Formula  Symmetry  System  Method  Remark  Result  experiment
Sc$_3$Cu$_2$Zn  P4/mmm  ε_[110] = +1%, uniaxial  HSE06 hybrid DFT  -  computed band gap 0.0 eV  -
CdTe  R3m  -  SevenNet-0+D3(BJ) (machine-learned potential)  -  volume 35 Å³/atom  CdTe (F-43m): volume 34.01 Å³/atom (diffraction)
Ta4NbN5  P-6m2  -  vdW-DF-cx  doubtful: it includes the strain energy of another functional's geometry  formation energy -1.6 eV/atom  -
Al3B4N7  R3m  at 10 GPa  HSE06 hybrid DFT  -  computed band gap 4.4 eV  -
MgZn$_2$CdTe$_4$  Pm  -  WC  -  formation energy -0.4 eV/atom  -
Hf4P  Pm-3m  -  MS-PBEl  -  volume 22 Å³/atom  -
FeB  P-6m2  +1.5% biaxial strain in the (11-20) plane  DFT (PBEsol)  -  lowest optical phonon at the zone centre (negative if imaginary) 557.7 cm⁻¹  -
LaAgGa$_2$  R$\bar{3}$m  -  DFT (PBEsol)  -  formation energy -0.5 eV/atom  -
NiPt$_3$Co$_4$  C222  -  r²SCAN+rVV10  -  density of states within about 0.2 eV of the Fermi level 0.712 states/eV per atom; spin polarisation near the Fermi level -59.59 %; largest spin moment on one atom 2.105 μB  -
Rb$_2$NbCl$_6$  Fm$\bar{3}$m  -  DFT-LDA  -  density of states within about 0.2 eV of the Fermi level 0.892 states/eV per atom  -
Rh$_3$Cd  P6$_3$/mmc  -  mBEEF  -  volume 15 Å³/atom  -
GaAlB2N4  R3m  -  DFT (PBEsol)  -  lowest optical phonon at the zone centre (negative if imaginary) 120.7 cm⁻¹; mean electronic relative permittivity 5.122; mean lattice thermal conductivity at 300 K 29.27 W/(m K); lattice thermal conductivity across the c axis at 300 K 34.59 W/(m K); mean lattice thermal conductivity at 300 K with a single isotope of each element 30.24 W/(m K); long-wavelength refractive index (mean over directions) 2.263  -
WZr$_3$Si$_3$Ge  Pm  -  PET-OMat-S (machine-learned potential)  -  bulk modulus 142 GPa  -
Sc$_3$Ir$_2$Ni  Cmmm  -  r2SCAN meta-GGA  -  resistivity at 300 K 7 μΩ cm  -
Ca$_4$Pt$_2$FeNiN$_2$  I4/mmm  -  HSE06 hybrid DFT  doubtful  largest spin moment on one atom 2.757 μB  -
MoSiGe  P3$_2$12  under an applied pressure of 9 GPa  HSE06 hybrid DFT  -  computed smallest direct gap 1.018 eV  -
Ge$_2$SiC  Pmm2  +1.5% biaxial strain parallel to (001)  PET-MAD-S 1.6 (machine-learned potential)  doubtful: it relaxed to a cell whose proportions differ from the given one's by over 8%  volume 16 Å³/atom  -
CuZn$_3$Te$_4$  P$\bar{4}$3m  +2% biaxial strain in (110), no Poisson relaxation  TM  -  density of states within about 0.2 eV of the Fermi level 0.548 states/eV per atom  -
La$_2$Cd$_4$Zn$_2$GaSn  C222  -  DFT (PBEsol)  -  volume 23 Å³/atom  -
Cu$_2$GaBS$_4$  I$\bar{4}$  -  DD-r²SCANH  -  computed band gap 3.1 eV  -
Sr2CaPbTe4  P2/m  -  optB88-vdW  -  computed band gap 2.1 eV  -
BaSr3Ti4O12  P4/mmm  -  DFT (PBEsol)  -  lowest optical phonon at the zone centre (negative if imaginary) -113.6 cm⁻¹; mean electronic relative permittivity 6.413; long-wavelength refractive index (mean over directions) 2.532; birefringence (extraordinary less ordinary index) 0.002  -
Sr4IrAu  P4/mmm  -  PET-OMat-S (machine-learned potential)  -  formation energy -0.4 eV/atom  -
PtNiCuAl$_3$  P3m1  -  HSE06 hybrid DFT  without LO-TO splitting  highest zone-center phonon 331 cm-1  -
KSnH  Ama2  -3% biaxial strain in the (001) plane, other dimensions held  DFT-LDA  without LO-TO splitting  highest zone-center phonon 1504 cm-1  -
SrLaAgSn  F-43m  -  r2SCAN meta-GGA  -  density of states within about 0.2 eV of the Fermi level 0.445 states/eV per atom; mean Fermi velocity 3.510 10⁵ m/s  -
KRb3BrCl3F4  Amm2, orthorhombic  -  DFT (PBEsol)  -  bulk modulus 22 GPa  -
Sr$_4$NiPtCu$_2$P$_4$  Imm2  +1% biaxial strain parallel to (001)  HSE06 hybrid DFT  -  computed band gap 0.0 eV  -
Hf$_2$ZrPbSe$_8$  P3m1  -  r²SCAN+D3(BJ)  without LO-TO splitting  highest zone-center phonon 259 cm-1  -
NbCr$_7$  I4/mmm  -  PET-OMat-S (machine-learned potential)  -  formation energy 0.1 eV/atom  -
CsRb$_2$LaI$_6$  R3  -  DFT-LDA  -  volume 50 Å³/atom  -
LuSc$_3$GaN$_5$  R3m  -  r2SCAN meta-GGA  -  electron effective mass 0.33 m_e  -